Calculated properties

At the r²SCAN level, Zn6Mg4Na3 (space group P6/mmm) shows a density of 3.70 g/cm³, an energy above competing phases of 98 meV/atom, a cohesive energy of 1.47 eV/atom and a states at Fermi level of 0.35 per eV per atom. According to PBE0, lithium hexafluorophosphate (space group Fm-3m) has a magnetic moment of 0.00 μB/atom. At the r²SCAN level, K2S2O7 (space group Cm) shows a volume of 15.6 Å³/atom. Measurements on K2S2O7 (C2/c) find a volume of 14.95 Å³/atom (diffraction). At the r²SCAN+U level, Be2CrF6 (space group C2/m) shows a volume of 13.8 Å³/atom. At the r²SCAN+U level, NaNi2O4 (space group P2/m) shows a volume of 10.0 Å³/atom. At the r²SCAN level, Mn2Rh4AlSi (space group I41/amd) shows a calculated band gap of 0.00 eV. At the r²SCAN level, In7Au2Gd (space group I4/mmm) shows a volume of 24.1 Å³/atom. According to r²SCAN+rVV10, silver(I) orthoborate (space group R32) has a magnetic moment of 0.00 μB/atom. At the r²SCAN level, AuTi3N (space group Pm-3m) shows a formation energy of -1.14 eV/atom. According to r²SCAN+rVV10, HgCsBr3 (space group Pm-3m) has a calculated band gap of 0.00 eV. As measured, HgCsBr3 (trigonal noncentrosymmetric, P32) has a band gap of 3.0 eV (powder, UV-vis diffuse reflectance). At the HSE06 level, Cd3MgNaP3 (space group R3m) shows a calculated least direct gap of 1.02 eV. At the r²SCAN+rVV10 level, OsVSb (space group F-43m) shows a density of 11.01 g/cm³ and a cohesive energy of 5.60 eV/atom. At the r²SCAN level, Rh2LaB (space group P4/nmm) (no spin) shows a calculated band gap of 0.00 eV. At the r²SCAN+U level, MnKCl2F2 (space group P4/mmm) shows a volume of 20.3 Å³/atom. At the r²SCAN level, Co2LiH2 (space group P-3m1) (remark: the magnetic order is undecided) shows a magnetic moment of 0.70 μB/atom. According to r²SCAN+rVV10, TaFeSe3 (space group P21/m) has a density of 7.19 g/cm³, an energy above competing phases of 11 meV/atom, a cohesive energy of 4.98 eV/atom and a states at Fermi level of 0.10 per eV per atom.